DFT results

| formula | symmetry | system | functional | remark | result | lab value |
|---|---|---|---|---|---|---|
| ZrTi2SeS5 | Cm | - | OFR2 | doubtful: it includes the strain energy of another functional's geometry | energy of formation -1.50 eV per atom | - |
| Cd3V | Pm-3m, No. 221 | -1% uniaxial strain along [110] | BEEF-vdW | not the ground state | net moment 0.75 μB per atom | - |
| In3Ag2Au4 | C2/m, No. 12 | - | r2SCAN | without LO-TO splitting | top optical phonon 163 cm⁻¹ | - |
| PtF4 | I41md | +1.5% uniaxial strain along [110] | PBEsol | - | volume 12.8 Å³ per atom | unstrained PtF4 (Fdd2): volume 12.71 Å³/atom (293 K, diffraction) |
| MoTa2Ti | Fm-3m, No. 225 | - | r2SCAN | - | density of states within about 0.2 eV of the Fermi level 1.436 states/eV per atom; mean Fermi velocity 4.540 10⁵ m/s; shear modulus (Hill average) 57.74 GPa; Young's modulus (Hill average) 157.6 GPa; energy relative to the Immm structure 30.53 meV/atom; Poisson's ratio (Hill average) 0.364 | - |
| Hg3Mg2SeSTe3 | C2221, No. 20 | - | TASK | - | calculated smallest direct gap 1.093 eV | - |
| SnInMgSb | P4mm, No. 99 | -0.75% uniaxial strain along [001] | r2SCAN | - | lattice constant a 3.371 Å; lattice constant c 9.043 Å; density 6.133 g/cm³; mean distance to the nearest neighbour 3.181 Å; shortest distance from Mg to its first shell of neighbours 3.095 Å; longest distance from Mg to its first shell of neighbours 3.371 Å | - |
| Fe3UB2 | P6/mmm, No. 191 | +3% biaxial strain in the (0001) plane | r2SCAN | - | lattice constant a 5.223 Å; lattice constant c 2.758 Å; density 10.88 g/cm³; mean distance to the nearest neighbour 2.163 Å; shortest distance from B to its first shell of neighbours 2.043 Å; longest distance from B to its first shell of neighbours 2.043 Å | unstrained Fe3UB2 (P6/mmm): a = 5.051, c = 2.997 Å (diffraction) |
| coesite (silicon dioxide) | C2/c, No. 15 | -2.4% uniaxial strain along [001] | non-SCC DFTB (tight binding) | - | volume 10.9 Å³ per atom | unstrained SiO2 (C2/c): volume 11.39 Å³/atom (diffraction) |
| Ag4V | C2/m, No. 12 | - | BLYP | doubtful: it includes the strain energy of another functional's geometry | energy of formation 0.33 eV per atom | - |
| KCdCO3F | P-6m2 | - | LDA | - | volume 13.4 Å³ per atom | volume 14.44 Å³/atom (293 K, diffraction) |
| La3CuGeS7 | P63 | - | PBEsol | - | hole mass (harmonic mean over directions) 1.014 m_e | - |
| Zn2AgCu3Si2S8 | C2, No. 5 | - | r2SCAN | - | mean electron mass 0.24 electron masses | - |
| SrCaSnGeSe4 | P1 | - | BLYP | doubtful: the cells may differ in a second way, such as a distortion that only some of them made, so their differences needn't come from the stated change | calculated band gap 1.71 eV | - |
| Sc2TiN3 | P-3m1 | - | WC | - | density of states within about 0.2 eV of the Fermi level 0.232 states/eV per atom | - |
| Bi2AcLi3 | P-3m1, No. 164 | - | PBEsol | - | volume 25.0 Å³ per atom | - |